| Crystal | Space group | System | Method | Remark | Result | observed |
|---|---|---|---|---|---|---|
| Hf3TiC2N2 | P4mm | - | MACE-MPA-0 (machine-learned potential) | - | bulk modulus 277 GPa | - |
| CuGaSe2 | R-3m | - | r2SCAN meta-GGA | - | energy of formation -0.30 eV/atom | CuGaSe2 (I-42d): formation enthalpy -316.6 kJ/mol |
| Ba3Sr2N2S2 | Cm | - | SevenNet-0+D3(BJ) (machine-learned potential) | - | shear modulus (Hill average) 14.61 GPa; Young's modulus (Hill average) 38.33 GPa; highest zone-centre vibration of the computed cell 313.1 cm⁻¹; energy of mixing from Sr5N2S2 and Ba5N2S2 in the C2/m structure 18.42 meV/atom; Poisson's ratio (Hill average) 0.312; longitudinal speed of sound in a polycrystal 3.503 km/s | - |
| Hf2Zn3Ga | Pmm2 | - | MACE-MPA-0 (machine-learned potential) | - | shear modulus (Hill average) 74.82 GPa; Young's modulus (Hill average) 182.6 GPa; Poisson's ratio (Hill average) 0.220; longitudinal speed of sound in a polycrystal 4.516 km/s; transverse speed of sound in a polycrystal 2.705 km/s; elastic Debye temperature 347.5 K | - |
| Co2FeAl | Fm-3m | -0.75% uniaxial deformation along [111] | EAM (force field) | without LO-TO splitting | top optical phonon 347 cm-1 | - |
| ordered Al0.25In0.75S | Pm-3m | - | DFT (PBEsol) | doubtful | density of states within about 0.2 eV of the Fermi level 0.460 states/eV per atom | - |
| ordered Sn0.5Ge0.5O2 | Cmmm | (001) biaxial strain, ε = +1.5% | r2SCAN meta-GGA | - | longest distance from Ge to its first shell of neighbours 1.938 Å; strain normal to the (001) plane -0.962 % | - |
| ZrGeO4 | Cmmm | -1.5% biaxial strain in the (001) plane | WC | - | volume 10.9 Å³/atom | unstrained ZrGeO4 (I41/a): volume 10.41 Å³/atom (diffraction) |
| Ca2PbTe3 | P-3m1 | - | DFT-LDA | - | computed band gap 1.31 eV | - |
| Ge3N2 | R-3m | - | HISS | - | computed band gap 0.00 eV | - |
| HgAl2SeTe3 | P1 | - | DFT (PBEsol) | - | computed smallest direct gap 1.173 eV | - |
| VTa2B2 | P4/mbm | - | PET-OMAD-S (machine-learned potential) | - | shear modulus (Hill average) 172.1 GPa; Young's modulus (Hill average) 420.2 GPa; elastic constant C11 474.3 GPa; elastic constant C12 132.8 GPa; elastic constant C13 152.5 GPa; elastic constant C33 435.1 GPa | - |
| CoNiCuAl3 | P3m1 | (11-20) biaxial strain, ε = +1.6% | EAM (force field) | - | volume 13.7 Å³/atom | - |
| NbIrSn | F-43m | (001) biaxial strain, ε = -1.6% | optB86b-vdW | - | volume 19.6 Å³/atom | - |
| CaScPt2Al | I-4m2 | - | DFT (PBEsol) | - | elastic constant C33 182.1 GPa; elastic constant C44 21.92 GPa; Drude plasma energy (mean over directions) 4.034 eV; Drude plasma energy (in the basal plane) 4.024 eV; Drude plasma energy (along c) 4.052 eV; resistivity times mean free path, ρλ (mean over directions) 15.73 10⁻¹⁶ Ω m² | - |
| CsIrSe2 | R3m | - | DFT (PBEsol) | doubtful | mean electronic relative permittivity 10.83; long-wavelength refractive index (mean over directions) 3.291 | - |
| B2 FeSi | - | (001) biaxial strain, ε = +3% | PET-MAD-S 1.6 (machine-learned potential) | without LO-TO splitting | top optical phonon 312 cm-1 | unstrained FeSi (cubic B20, P213): highest zone-centre phonon 436 cm⁻¹ (Raman scattering) |
| NbW2MoC4 | Cmm2 | - | DFT (PBEsol) | - | phonon-limited resistivity at 300 K 16.3 μΩ cm | - |
| Hf4RuAl | I422 | - | DFT (PBEsol) | without LO-TO splitting | top optical phonon 360 cm-1 | - |
| Cu2AuZn3 | P4/mmm | in the Pt2AuZn3 lattice | DFT (PBEsol) | - | mean distance to the nearest neighbour 2.652 Å; mean distance from the Cu site to its 12 nearest neighbours 2.690 Å | - |
| Na2Li2CaP2 | R-3m | - | DFT (PBEsol) | - | lowest optical phonon at the zone centre (negative if imaginary) 130.7 cm⁻¹ | - |
| In3NPSb | Cm | - | DFT (PBEsol) | - | density of states within about 0.4 eV of the Fermi level 0.190 states/eV per atom; highest zone-centre vibration of the computed cell 482.7 cm⁻¹ | - |
| Ge5SiN8 | F-43m | -1.5% biaxial strain in the (111) plane | r2SCAN meta-GGA | - | lowest optical phonon at the zone centre (negative if imaginary) 152.6 cm⁻¹; mean lattice thermal conductivity at 300 K 59.37 W/(m K); lattice thermal conductivity across the c axis at 300 K 59.33 W/(m K); lattice thermal conductivity along the c axis at 300 K 59.45 W/(m K); mean lattice thermal conductivity at 300 K with a single isotope of each element 63.27 W/(m K) | - |
| MgZrIrIn | F-43m | - | DFT-LDA | without LO-TO splitting | top optical phonon 301 cm-1 | - |